{"compound": "InGaSb2", "space_group": "P3m1", "method": "PBEsol", "bulk modulus [GPa]": 46}
{"compound": "AsAt3", "space_group": "R-3", "method": "PET-MAD-S 1.6+D3(BJ) (machine-learned potential)", "formation energy [eV/atom]": -0.31}
{"compound": "La5C", "space_group": "#166", "method": "rVV10", "formation energy [eV/atom]": -0.05}
{"compound": "V2S", "space_group": "#129", "method": "r2SCAN+rVV10", "density of states within about 0.2 eV of the Fermi level [states/eV per atom]": 0.682}
{"compound": "Mg2LiNi", "space_group": "#123", "system": "keeping the Mg2PdNi lattice", "method": "PBEsol", "remark": "doubtful", "mean Fermi velocity [10⁵ m/s]": 6.306}
{"compound": "LiTaF6", "space_group": "Fm-3m", "method": "PBEsol", "formation energy [eV/atom]": -3.25}
{"compound": "Ga3SnCN3", "space_group": "Pm", "method": "PBEsol", "electron effective mass [m_e]": 0.13}
{"compound": "Pd5Au2Cu", "space_group": "#139", "method": "PBEsol", "shear modulus (Hill average) [GPa]": 55.97, "Young's modulus (Hill average) [GPa]": 153.1, "elastic constant C11 [GPa]": 291.9, "elastic constant C12 [GPa]": 117.8, "elastic constant C13 [GPa]": 169.0, "elastic constant C33 [GPa]": 239.4}
{"compound": "Zr3V3C2N4", "space_group": "P3m1", "method": "PBEsol", "density of states within about 0.4 eV of the Fermi level [states/eV per atom]": 0.509}
{"compound": "MgZnO2", "space_group": "P-6m2", "system": "at 3 GPa", "method": "GW (G0W0 from PBE)", "calculated band gap [eV]": 3.09, "measured": "MgZnO2 (alloy, P63mc): band gap 4.5 eV (film)"}
{"compound": "Sn4TiS4Se6", "space_group": "#156", "method": "r2SCAN+D3(BJ)", "hole mass (harmonic mean over directions) [m_e]": 1.352}
{"compound": "In2Al5As6Bi", "space_group": "R3m", "method": "HSE06", "calculated band gap [eV]": 0.00}